Calculated properties

At the LAK level, Mo3Ru5 (P4/mmm) (at the lattice parameters of W5Mo3) shows a calculated energy band gap of 0.00 eV.
According to DFT (r2SCAN), CoNi5S8 (F-43m) (+2.4% strain along [110], no Poisson relaxation) has a calculated energy band gap of 0.00 eV.
According to hybrid DFT (HSE06), BaGaNi2 (P63/mmc) has a calculated energy band gap of 0.00 eV.
At the rev-vdW-DF2 level, Hf3S5Se3Zr (P3m1) (remark: doubtful: the gap is so narrow that the bands may be crossed or inverted) shows a calculated energy band gap of 0.03 eV.
At the HSE06@PBE level, InAl3N4 (Pm) (+1% biaxial strain in the (001) plane) shows a calculated energy band gap of 3.28 eV.
According to HSE06@PBE, MgZn7O8 (Cm) (+0.8% biaxial strain in the (100) plane) has a calculated energy band gap of 2.82 eV.
At the BEEF-vdW level, Co4Ge2Ni (R-3m) (-0.75% equibiaxial strain in (0001)) shows a calculated energy band gap of 0.00 eV.
According to hybrid DFT (HSE06), Al6Mn (Cmcm) (under +3.6% shear between [001] and [100]) has a calculated energy band gap of 0.00 eV. When unstrained Al6Mn (Cmcm) is measured, the band gap is 0 eV (metallic, no gap).
At the PBE0 level, BiCuO2 (Immm) shows a calculated energy band gap of 2.32 eV.
According to AM05, BrCsF2 (R-3m) has a calculated energy band gap of 3.15 eV.
According to rVV10, ErFO (R-3m) has a calculated energy band gap of 1.02 eV.
At the PBE0 level, BaP10Si7 (P1) (+0.8% equibiaxial strain in (001)) shows a calculated energy band gap of 2.07 eV.
According to DFT (PBEsol), C4Cr2NbTa (R-3m) (ordering with R-3m symmetry, 20% of pairs unlike) has a calculated energy band gap of 0.00 eV.
According to DFT (PBEsol), BC3V6 (R3) (at the lattice parameters of V6C3N) has a calculated energy band gap of 0.00 eV.
According to TASK, Ge7Sn (P-4m2) has a calculated energy band gap of 0.25 eV. Experimentally, Ge7Sn (alloy, Fd-3m) has a band gap of 0.46 eV (film, 295 K, photoluminescence peak).
According to DFT (PBEsol), Br4Cs2F2Sn (C2/m) has a calculated energy band gap of 2.23 eV.
At the DFT (PBEsol) level, AlB3Sb4 (Amm2) shows a calculated energy band gap of 0.00 eV.
According to hybrid DFT (HSE06), Rh5SbSc (P4/mmm) (at the lattice parameters of ScPd5Sb) has a calculated energy band gap of 0.00 eV.
At the DD-r2SCANH level, NaScTi2O6 (R3) shows a calculated energy band gap of 5.21 eV.
According to hybrid DFT (HSE06), C4HfSiTa2 (P3m1) has a calculated energy band gap of 0.00 eV.
According to DFT (PBEsol), Al2AsGaInP2Sb (Cm) (-2% equibiaxial strain in (010)) has a calculated energy band gap of 0.17 eV.
According to TM, C2Ge2Pb (Ima2) has a calculated energy band gap of 0.00 eV.
According to rev-vdW-DF2, Se5Sn3Te (Cm) has a calculated energy band gap of 0.00 eV.
At the r2SCAN+D3(BJ) level, tetragonal SrSnO3 (I4/mcm) (+3% biaxial strain in the (001) plane) shows a calculated energy band gap of 2.04 eV. Experiment gives unstrained SrSnO3 (perovskite, Pnma) an optical gap of 4.06 eV.
At the hybrid DFT (HSE06) level, AlAsO4 (C2221) shows a calculated energy band gap of 6.20 eV.
At the HSE06+D3 level, C14H14N4O6 (P-1) (+2.4% strain along [010], no Poisson relaxation) shows a calculated energy band gap of 3.45 eV.
According to PBE0, Pb6SSeTe4 (Cm) (-1% equibiaxial strain in (100)) has a calculated energy band gap of 1.52 eV.
According to DFT (r2SCAN), Cd2HgMgSe4 (P3m1) has a calculated energy band gap of 0.74 eV.
According to HSE06+D3, CTe2 (Pbcn) (+0.8% equibiaxial strain in (001)) has a calculated energy band gap of 1.66 eV.
At the HSE06+D3(BJ) level, TeAs2 (P-3m1) (+0.75% uniaxial strain along [1-100]) shows a calculated energy band gap of 0.00 eV.
At the DFT (PBEsol) level, SnCd4Se2Te3 (R3m) shows a calculated energy band gap of 0.00 eV.
According to hybrid DFT (HSE06), CoPSe4 (C2/m) has a calculated energy band gap of 0.37 eV.